{"formula": "Ag6AlBi", "sg": "Pmm2", "xc": "PET-MAD-S 1.6 (machine-learned potential)", "volume [Å³ per atom]": 18.7}
{"formula": "HfTaC2", "sg": "Cm", "xc": "DFT-PBE", "volume [Å³ per atom]": 11.8}
{"formula": "In2Ge2O7", "sg": "Fd-3m", "experiment": "In2Ge2O7 (C2/m): volume 12.54 Å³/atom (diffraction)", "xc": "MACE-MPA-0 (machine-learned potential)", "volume [Å³ per atom]": 10.9}
{"formula": "ordered Sn0.5Si0.5O2", "sg": "I-4", "case": "(110) biaxial strain, ε = -0.5%", "xc": "PBE+D3(BJ)", "volume [Å³ per atom]": 17.2}
{"formula": "Sr3Zr2SnO9", "sg": "P4/mmm", "case": "under 3 GPa", "xc": "DFT-PBEsol", "volume [Å³ per atom]": 13.7}
{"formula": "Ti7NiSi8", "sg": "Cm", "case": "under 12 GPa", "xc": "PET-OMat-S (machine-learned potential)", "volume [Å³ per atom]": 13.7}
{"formula": "Sr2HfZrO6", "sg": "P4/mmm", "case": "under 6 GPa", "xc": "PET-OMAD-S (machine-learned potential)", "volume [Å³ per atom]": 13.4}
{"formula": "Sc5InN6", "sg": "P2/m", "case": "(001) biaxial strain, ε = +1.6%", "xc": "DFT-r2SCAN", "volume [Å³ per atom]": 11.9}
{"formula": "Ba2AuSbS4", "sg": "Pmmm", "case": "under 1 GPa", "xc": "DFT-PBE", "remark": "doubtful: it relaxed to a cell whose proportions differ from the given one's by over 8%", "volume [Å³ per atom]": 28.1}
{"formula": "ordered ZnS0.75Se0.25", "sg": "P3m1", "case": "under 1.5 GPa", "xc": "Stillinger-Weber (force field)", "volume [Å³ per atom]": 20.3}
{"formula": "hcp Zn", "case": "under uniaxial strain of +1% in the [0001] direction", "experiment": "unstrained Zn (P63/mmc): volume 15.21 Å³/atom (diffraction)", "xc": "DFT-PBEsol", "volume [Å³ per atom]": 14.3}
{"formula": "ZnIn2Te4", "sg": "I-4", "xc": "PET-MAD-S 1.6 (machine-learned potential)", "volume [Å³ per atom]": 34.2}
{"formula": "CoCuTe4", "sg": "P21/c", "case": "(001) biaxial strain, ε = +1.5%", "xc": "DFT (LDA)", "volume [Å³ per atom]": 21.5}
{"formula": "Pb2HfTiS6", "sg": "Amm2", "xc": "PET-OMat-S (machine-learned potential)", "volume [Å³ per atom]": 24.7}
{"formula": "LaFe4P12", "sg": "Im-3", "case": "(001) biaxial strain, ε = -1%", "experiment": "unstrained LaFe4P12 (Im-3): volume 14.13 Å³/atom (diffraction)", "xc": "MACE-MPA-0 (machine-learned potential)", "volume [Å³ per atom]": 13.9}
{"formula": "NbW2Si6", "sg": "C222", "case": "under uniaxial strain of +1% in the [100] direction", "xc": "DFT-r2SCAN", "volume [Å³ per atom]": 13.8}